{"compound": "copper monoxide", "space_group": "P42/mmc", "system": "uniaxial strain ∥ [001]: +2.4%", "method": "PBE", "lattice parameter along the a axis [Å]": 2.922, "lattice constant c [Å]": 5.285, "mass density [g/cm³]": 5.856, "average nearest-neighbor distance [Å]": 1.970, "shortest bond length from O to its first coordination sphere [Å]": 1.970, "longest O–neighbour distance in the first coordination sphere [Å]": 1.970, "expt.": "unstrained CuO (tenorite, C2/c): density = 6.4 g/cm³"}
{"compound": "Y3In4AlN8", "space_group": "C222", "method": "PBEsol", "lattice parameter along the a axis [Å]": 6.639, "lattice constant b [Å]": 9.226, "lattice constant c [Å]": 6.663, "mass density [g/cm³]": 7.040, "average nearest-neighbor distance [Å]": 2.246, "shortest bond length from Al to its first coordination sphere [Å]": 2.102}
{"compound": "rock-salt ErSb", "space_group": "Fm-3m", "system": "-2% biaxial strain in the (111) plane", "method": "PBE", "lattice parameter along the a axis [Å]": 6.223, "mass density [g/cm³]": 7.980, "average nearest-neighbor distance [Å]": 3.111, "shortest bond length from Sb to its first coordination sphere [Å]": 3.111, "longest Sb–neighbour distance in the first coordination sphere [Å]": 3.111, "strain perpendicular to the (111) plane [%]": 2.868, "expt.": "unstrained ErSb (Fm-3m): a = 6.106 Å (diffraction)"}
{"compound": "Ti3VO8", "space_group": "Cmmm", "system": "(001) biaxial strain, ε = +2.4%", "method": "PBEsol", "lattice parameter along the a axis [Å]": 6.616, "lattice constant b [Å]": 6.649, "lattice constant c [Å]": 5.745, "mass density [g/cm³]": 4.239, "average nearest-neighbor distance [Å]": 1.924, "shortest bond length from V to its first coordination sphere [Å]": 1.901}
{"compound": "SnSi5C4Ge2", "space_group": "Cm", "system": "(010) biaxial strain, ε = +1.5%", "method": "r2SCAN", "lattice parameter along the a axis [Å]": 18.00, "lattice constant b [Å]": 3.387, "lattice constant c [Å]": 6.073, "mass density [g/cm³]": 4.266, "average nearest-neighbor distance [Å]": 2.037, "shortest bond length from Si to its first coordination sphere [Å]": 1.873}
{"compound": "ordered Si0.5Ge0.25Sn0.25", "space_group": "P3m1", "system": "(0001) biaxial strain, ε = +1%", "method": "PBE", "lattice parameter along the a axis [Å]": 4.156, "lattice constant c [Å]": 6.783, "mass density [g/cm³]": 4.051, "average nearest-neighbor distance [Å]": 2.498, "shortest bond length from Ge to its first coordination sphere [Å]": 2.449, "longest Ge–neighbour distance in the first coordination sphere [Å]": 2.516}
{"compound": "TaNbVN3", "space_group": "P3m1", "system": "uniaxial strain ∥ [1-100]: -1%", "method": "LDA", "lattice parameter along the a axis [Å]": 2.839, "lattice constant c [Å]": 8.318, "mass density [g/cm³]": 10.42, "average nearest-neighbor distance [Å]": 2.127, "shortest bond length from V to its first coordination sphere [Å]": 2.073, "longest V–neighbour distance in the first coordination sphere [Å]": 2.090}
{"compound": "vacancy-ordered double perovskite cesium hexachloroplatinate(IV)", "system": "uniaxial strain ∥ [111]: +1%", "method": "PBEsol", "lattice parameter along the a axis [Å]": 10.22, "mass density [g/cm³]": 4.196, "average nearest-neighbor distance [Å]": 2.608, "shortest bond length from Pt to its first coordination sphere [Å]": 2.323, "longest Pt–neighbour distance in the first coordination sphere [Å]": 2.323, "mean lateral strain ε_lat [%]": -0.196, "expt.": "unstrained Cs2PtCl6 (Fm-3m): a = 10.215 Å (299 K, X-ray powder diffraction), density = 4.197 g/cm³"}
{"compound": "CoNi2Si6", "space_group": "P-3m1", "method": "PBE", "lattice parameter along the a axis [Å]": 3.811, "lattice constant c [Å]": 9.433, "mass density [g/cm³]": 4.827, "average nearest-neighbor distance [Å]": 2.320, "shortest bond length from Co to its first coordination sphere [Å]": 2.295, "longest Co–neighbour distance in the first coordination sphere [Å]": 2.326}
{"compound": "VSnTe4", "space_group": "P-3m1", "method": "PBE+D3(BJ)", "lattice parameter along the a axis [Å]": 3.880, "lattice constant c [Å]": 25.07, "mass density [g/cm³]": 6.909, "average nearest-neighbor distance [Å]": 2.837}
{"compound": "TaNbAsP", "space_group": "Pc", "method": "PBE", "lattice parameter along the a axis [Å]": 4.815, "lattice constant b [Å]": 4.823, "lattice constant c [Å]": 6.265, "mass density [g/cm³]": 9.389, "average nearest-neighbor distance [Å]": 2.566, "conventional-cell β [deg]": 112.6}
{"compound": "TaMo2S5Se", "system": "sheet", "method": "PBE", "lattice parameter along the a axis [Å]": 3.276, "lattice constant b [Å]": 17.00, "average nearest-neighbor distance [Å]": 2.437, "thickness excluding van der Waals radii [Å]": 3.296}
{"compound": "Na4Li2VO5", "space_group": "Cmcm", "method": "PBE+U", "lattice parameter along the a axis [Å]": 10.34, "lattice constant b [Å]": 5.735, "lattice constant c [Å]": 9.973}
{"compound": "CoVC2", "space_group": "Pnma", "method": "PBE", "lattice parameter along the a axis [Å]": 6.081, "lattice constant b [Å]": 2.560, "lattice constant c [Å]": 8.361}
{"compound": "Mo5Ge3", "space_group": "I4/mcm", "method": "PBEsol", "lattice parameter along the a axis [Å]": 9.799, "lattice constant c [Å]": 4.940, "mass density [g/cm³]": 9.770, "average nearest-neighbor distance [Å]": 2.545, "expt.": "a = 9.837, c = 4.973 Å (W5Si3 type)"}
{"compound": "NbW3Se8", "space_group": "Pmm2", "system": "uniaxial strain ∥ [100]: +1.2%", "method": "PBE+D3(BJ)", "lattice parameter along the a axis [Å]": 3.357, "lattice constant b [Å]": 12.63, "lattice constant c [Å]": 5.732, "mass density [g/cm³]": 8.718, "average nearest-neighbor distance [Å]": 2.541, "shortest bond length from Nb to its first coordination sphere [Å]": 2.572}
{"compound": "Ta3S4", "space_group": "C2/m", "method": "PBE", "lattice parameter along the a axis [Å]": 13.58, "lattice constant b [Å]": 3.244, "lattice constant c [Å]": 6.078, "mass density [g/cm³]": 9.092, "average nearest-neighbor distance [Å]": 2.482, "conventional-cell β [deg]": 113.8}
{"compound": "Cu3Mn", "space_group": "Pmmm", "method": "PBEsol", "lattice parameter along the a axis [Å]": 2.505, "lattice constant b [Å]": 3.675, "lattice constant c [Å]": 5.114, "mass density [g/cm³]": 8.660, "average nearest-neighbor distance [Å]": 2.505, "shortest bond length from Mn to its first coordination sphere [Å]": 2.505}
{"compound": "ordered Hg0.5Zn0.5Se", "space_group": "P3m1", "system": "under 1 GPa pressure", "method": "PBE", "lattice parameter along the a axis [Å]": 4.191, "lattice constant c [Å]": 6.968, "mass density [g/cm³]": 6.642, "average nearest-neighbor distance [Å]": 2.530, "mean distance between the zinc site and the 4 closest atoms [Å]": 2.513}
{"compound": "Ge2STe", "space_group": "Cm", "system": "-3% biaxial strain in the (100) plane", "method": "PBEsol", "lattice parameter along the a axis [Å]": 7.338, "lattice constant b [Å]": 3.862, "lattice constant c [Å]": 6.596, "mass density [g/cm³]": 5.703, "average nearest-neighbor distance [Å]": 2.558, "shortest bond length from Ge to its first coordination sphere [Å]": 2.474}
{"compound": "CeRu4P12", "space_group": "Im-3", "system": "under 4 GPa pressure", "method": "LDA", "lattice parameter along the a axis [Å]": 7.915, "mass density [g/cm³]": 6.135, "average nearest-neighbor distance [Å]": 2.335, "shortest bond length from Ru to its first coordination sphere [Å]": 2.304, "longest Ru–neighbour distance in the first coordination sphere [Å]": 2.304, "volumetric change [%]": -2.018, "expt.": "CeRu4P12 (Im-3) at ambient pressure: a = 8.038 Å (X-ray diffraction)"}
{"compound": "TaVO5", "space_group": "P21/m", "system": "+1.5% biaxial strain in the (010) plane", "method": "r2SCAN", "lattice parameter along the a axis [Å]": 3.976, "lattice constant b [Å]": 3.681, "lattice constant c [Å]": 12.59, "mass density [g/cm³]": 5.624, "average nearest-neighbor distance [Å]": 1.790, "shortest bond length from Ta to its first coordination sphere [Å]": 1.839}
{"compound": "Ru2RhPt", "space_group": "P3m1", "system": "uniaxial strain ∥ [1-100]: -3.6%", "method": "PBEsol", "lattice parameter along the a axis [Å]": 2.640, "lattice constant c [Å]": 17.61, "mass density [g/cm³]": 15.26, "average nearest-neighbor distance [Å]": 2.614, "shortest bond length from Ru to its first coordination sphere [Å]": 2.580, "longest Ru–neighbour distance in the first coordination sphere [Å]": 2.747}
{"compound": "magnesium orthogermanate", "space_group": "P-3m1", "system": "uniaxial strain ∥ [11-20]: -0.8%", "method": "r2SCAN", "lattice parameter along the a axis [Å]": 5.983, "lattice constant c [Å]": 4.945, "mass density [g/cm³]": 4.035, "average nearest-neighbor distance [Å]": 1.847, "shortest bond length from O to its first coordination sphere [Å]": 1.736, "longest O–neighbour distance in the first coordination sphere [Å]": 1.782, "expt.": "unstrained Mg2GeO4 (olivine, Pnma): density = 4.029 g/cm³ (single crystal, 298 K)"}